orthorhombic rubidium zinc scandium telluride (RbZnScTe3) (Cmcm)
functional: DD-r²SCANH with spin-orbit coupling
calculated band-gap energy: 1.75 eV

rhombohedral NaSbTe2 (R-3m)
functional: HSE06
calculated band-gap energy: 1.15 eV
measured: NaSbTe2 (alloy, Fm-3m): band gap 0.47 eV

cubic zirconium rhodium arsenide (ZrRhAs) (F-43m)
functional: HSE06
calculated band-gap energy: 1.72 eV

Rb3AsS3 (P213)
functional: r²SCANh
calculated band-gap energy: 3.51 eV

rhombohedral Be2SeS (R3m)
functional: HSE06
calculated band-gap energy: 3.47 eV

monoclinic Fe-Co-Ga compound FeCo4Ga (C2/m)
functional: r²SCAN
calculated band-gap energy: 0.00 eV

gamma-barium aluminum pentafluoride (P2_1)
functional: HSE06
calculated band-gap energy: 9.94 eV

Zn4Si2O7(OH)2 (Cm)
functional: HSE06
calculated band-gap energy: 5.13 eV

monoclinic Ag2GeTeS2 (Cc)
functional: HSE06
calculated band-gap energy: 1.15 eV

orthorhombic Cd3Se2S (Cmc2_1), start: HSE06
functional: GW (G₀W₀@HSE06)
calculated band-gap energy: 2.28 eV

NiVF6 (R-3)
functional: r²SCAN+U
calculated band-gap energy: 1.42 eV

TiNi (I4/mmm)
functional: r²SCAN
calculated band-gap energy: 0.00 eV
measured: TiNi (austenite, Pm-3m): band gap 0 eV (metallic, no gap)

wurtz-stannite Ag2CdGeS4
functional: HSE06
calculated band-gap energy: 1.78 eV
measured: Ag2CdGeS4 (Pna21): optical gap 2.32 eV (at an unstated temperature, by diffuse reflectance spectroscopy)

orthorhombic Sr-Ni-Sn compound Sr2Ni3Sn5 (Ibam)
functional: r²SCAN
calculated band-gap energy: 0.00 eV

orthorhombic La2CoO4 (Cmce)
functional: HSE06
calculated band-gap energy: 3.07 eV

monoclinic sodium bismuth zinc oxide (Na3BiZn2O6) (C2/m)
functional: HSE06
calculated band-gap energy: 2.83 eV

rhombohedral thallium lanthanum selenide (TlLaSe2) (R-3m)
functional: HSE06
calculated band-gap energy: 2.08 eV

monoclinic Ga2Si2O7 (P2_1/c)
functional: r²SCANh
calculated band-gap energy: 5.65 eV

orthorhombic MgAl2SiN4 (Pmn2_1)
functional: r²SCAN+rVV10
calculated band-gap energy: 4.88 eV

β-diarsenic tritelluride
functional: vdW-DF-cx
calculated band-gap energy: 0.00 eV
measured: As2Te3 (monoclinic, C2/m): band gap 1.0 eV (0 K)

Mg2TeO5 (C2/c)
functional: r²SCAN
calculated band-gap energy: 3.27 eV

ZnSe2 (P-421m)
functional: HSE06
calculated band-gap energy: 2.12 eV

CsAgP2O6 (P21/c)
functional: HSE06
calculated band-gap energy: 4.82 eV

Li2AuBi (F-43m)
functional: r²SCAN+rVV10
calculated band-gap energy: 0.00 eV